{"formula": "tetragonal lead titanate", "sg": "#99", "case": "(001) in-plane biaxial strain of -3%", "xc": "PBEsol", "remark": "without LO-TO splitting", "highest-frequency Γ mode without LO–TO splitting [cm-1]": 734, "observed": "unstrained PbTiO3 (tetragonal perovskite, P4mm): highest zone-centre phonon 626.8 cm⁻¹ (ceramic, 300 K, unpolarised Raman)"}
{"formula": "GaTaC₂", "sg": "#160", "xc": "PBE", "C13 [GPa]": 91.17, "C33 [GPa]": 263.3, "C44 [GPa]": 45.34, "isotropic Poisson ratio (VRH)": 0.320, "polycrystalline longitudinal sound velocity [km/s]": 5.431, "polycrystalline transverse sound velocity [km/s]": 2.793}
{"formula": "ZrSiO", "sg": "P4/nmm", "xc": "PBEsol", "DOS within ~0.2 eV of EF [states/eV per atom]": 0.206, "Hill-averaged shear modulus GH [GPa]": 121.4, "E_VRH [GPa]": 299.2, "C11 [GPa]": 336.9, "C12 [GPa]": 115.0, "C13 [GPa]": 86.40}
{"formula": "Hf2TiS6", "sg": "P-3m1", "xc": "rev-vdW-DF2", "remark": "doubtful: the gap is so narrow that the bands may be inverted", "hole effective mass (harmonic mean over directions) [m_0]": 0.560}